Calculated properties

crystal & symmetry & system & experiment & functional & remark & E$_{vac}$ − E$_{VBM}$ [eV] \\
\hline
M'-YTaO4 & P2/c & (010) surface, 10.8 Å film & - & PBE & - & 7.39 \\
CdHgSTe(11$\bar{2}$0) & No. 160 & 6.6 Å thick film & - & LDA & - & 5.57 \\
3C-SiC(110) & - & hydrogen-terminated film, 6.2 Å thick & - & PBEsol & - & 5.15 \\
FeBr$_{3}$ & No. 148 & nanosheet, 1L nanosheet & - & PBE & - & 6.41 \\
Cu$_{2}$GeSe$_{3}$(010) & No. 9 & 11.8 Å thick film & - & PBEsol & - & 4.90 \\
Sn$_{2}$AsPCl$_{2}$ & No. 6 & nanosheet, 1L nanosheet & - & SCAN & doubtful & 6.01 \\
alpha-HgI$_{2}$ & - & nanosheet, 2 ML & - & r2SCAN+D4 & - & 6.30 \\
TlBiTe2 & R-3m & (10-10) surface, 5.3 Å film & - & HSE03 & - & 4.91 \\
Li$_{4}$NH & - & thin film exposing the (001) face, film thickness ~10 Å & - & BLYP & - & 1.81 \\
GaAl$_{3}$O$_{6}$(11$\bar{2}$0) & No. 148 & 9.8 Å thick film & - & r2SCAN & - & 8.07 \\
pyrite-type PtSb$_{2}$(001) & - & 6.5 Å thick film & - & LDA & - & 4.85 \\
chalcopyrite CuInTe$_{2}$(110) & - & 6.6 Å thick film & - & RPBE & doubtful: this method may have relaxed the cell to another structure than the given one & 4.88 \\
Ba$_{2}$Ge(010) & No. 62 & 10.9 Å thick film & - & PBE & - & 2.24 \\
CaCdBr$_{4}$ & - & nanosheet & - & LDA & - & 7.62 \\
Sc$_{2}$AlN$_{3}$(001) & No. 71 & 18.5 Å thick film & - & PBE & - & 3.38 \\
chalcopyrite ZnGeP2 & I-42d & (110) surface, 3.9 Å film & - & HSE06@PBE & - & 6.21 \\
MoS$_{2}$ & - & nanosheet & - & PBEsol & - & 5.97 \\
ScInAl2N4 & R-3m & (11-20) surface, 6.2 Å film & - & LAK & - & 4.69 \\
InN(11$\bar{2}$0) & - & 3.6 Å thick film & - & HSEsol & - & 6.22 \\
BiIr₂NbS₈ & - & two-dimensional (2D) nanosheet & - & PBEsol & doubtful & 5.80 \\
B2 CsCl(110) & - & 11.5 Å thick film & CsCl (Pm-3m): ionisation energy 7.71 eV (photoelectric threshold) & revPBE & - & 5.31 \\
BN & P-6m2 & sheet, 2 layers & - & r2SCAN & doubtful & 6.09 \\
GeSb$_{2}$Se$_{2}$Te$_{2}$ & No. 160 & nanosheet, 1L nanosheet & - & HSEsol & doubtful & 4.89 \\
γ-GaSe & - & nanosheet, 2 ML & GaSe (P-6m2): ionisation energy 5.4 eV (ultraviolet photoemission in ultrahigh vacuum) & LDA & - & 5.70 \\